DFT results

triclinic Ca7MgMn15BeP16 in #1 (carriers: electrons) was studied in HSE06 (remark: without spin-orbit coupling), where its smallest HSE06 direct gap between the first and second conduction bands near the band edge (up to 5 eV) equals 0.12 eV.

monoclinic BaGeSiO5 in #14 was studied in HSE06, where its computed energy band gap equals 5.8 eV.

Within r2SCAN, trigonal Ba3Ti3O6(BO3)2 in #157 is found to have a mean atomic volume of 13 Å³/atom. In experiments on Ba3Ti3O6(BO3)2 (P-62m), the volume is 13.03 Å³/atom (diffraction).

wurtzite BP in P63mc (gap: HSE06, wavelength: 589, thickness: 500) was studied in r2SCAN with independent particles and HSE06's gap, where absorption reaches 1 per μm (remark: by direct transitions alone, 2.14 eV above the indirect gap), where its optical absorption edge taken at α = 1 μm⁻¹ equals 3.84 eV.

Within RPBE, the trigonal MnCoAs2 (10-10) surface in #164 (remark: on (10−10), C next to Mn, H to Co and Mn) is found to have a DFT-RPBE CH4 dissociation barrier starting from the gas-phase molecule of 1.57 eV, a transition-state energy ETS for dissociative adsorption of CH4 with the RPBE functional of 1.57 eV and a RPBE energy of CH4 fragments coadsorbed on neighboring sites of 1.49 eV.

Within r2SCAN, hexagonal Pd3Zn23 in #174 is found to have a bulk modulus B of 109 GPa.

Within r2SCAN, Cu in dilute solid solution in hexagonal TaNb2N3 in #194 is found to have a Cu solution energy E_sol of 2.19 eV, an enthalpy of solution of Cu at saturation of 2.19 eV, a Cu impurity relaxation volume Ω_rel of -2.0 Å3 and a heat of solution at saturation minus that from the element of 0.00 eV.

NiCr2Si2O8 in P21/c (element: Li) was studied in r2SCAN+U, where its specific capacity Q at full Li insertion equals 76 mAh/g.

the rhombohedral CdZr3Se3S4 (0001) surface in #148 was studied in r2SCAN+rVV10, where its E_surf equals 0.1 J m⁻².

The (01-2) surface of Ca7MgZn8O16 in P1 was studied in r2SCAN, where its E_surf equals 1.1 J m⁻².

Ga on Ge's site in KSr2Y2Ge2O8(AsO4) in I41/acd was studied in the study of a defect (r2SCAN, against HSE06's band edges, with one trapped carrier's self-interaction removed), where its formation energy of the dopant with the Fermi level at midgap equals 0.98 eV.

monoclinic Cs4Bi2S in #12 was studied in r2SCAN+rVV10, where its mean atomic volume equals 44 Å³/atom.